DFT results

| Formula | Symmetry | System | measured | Functional | E_vac − EF [eV] |
|---|---|---|---|---|---|
| ZrN | P63/mmc | (10-11) surface | ZrN (Fm-3m): work function = 3.9 eV | r2SCAN | 3.07 |
| 2H-TaS₂(0001) slab | P6₃/mmc | - | TaS2 (P63/mmc): work function = 5.6 eV | r2SCAN+rVV10 | 6.00 |
| In₂Ti₄N₃(0001) slab | R-3m | - | - | r2SCAN | 3.89 |
| Nb₃Re(110) slab | Fm-3m | - | - | r2SCAN | 4.49 |
| eta2-CuAl(201) slab | - | - | - | RPBE | 4.15 |
| Hf₂TiGe₂(201) slab | P4/mbm | - | - | r2SCAN | 4.24 |
| orthorhombic Cu₃Ge(001) slab | - | - | Cu3Ge (ε1 (orthorhombic), Pmmn): work function = 4.47 eV (film, epitaxial on c-plane sapphire, twinned, average over surface, KPFM) | r2SCAN | 4.62 |
| Co2CuTe | P-3m1 | (0001) surface | - | r2SCAN | 4.41 |
| antifluorite Rh₂As(111) slab | - | - | - | r2SCAN | 4.69 |
| Tm3Ru2Ge3 | Cmcm | (010) surface | - | r2SCAN | 3.12 |
| Ti₁₀O₁₉(001) slab | P-1 | - | - | r2SCAN | 4.07 |
| TaNi2 | I4/mmm | (110) surface, no spin | - | PBEsol | 4.85 |
| SrNb₂Se₄(11-1) slab | P2₁/m | - | - | r2SCAN+rVV10 | 4.01 |
| Y₄AgGe₂Si₃(20-25) slab | R-3m | - | - | r2SCAN | 4.18 |
| VW(011) slab | Imma | - | - | r2SCAN | 3.78 |
| Cs | Im-3m | (321) surface | Cs (Im-3m): work function = 1.94 eV (approximate, photoelectric threshold) | r2SCAN+rVV10 | 2.01 |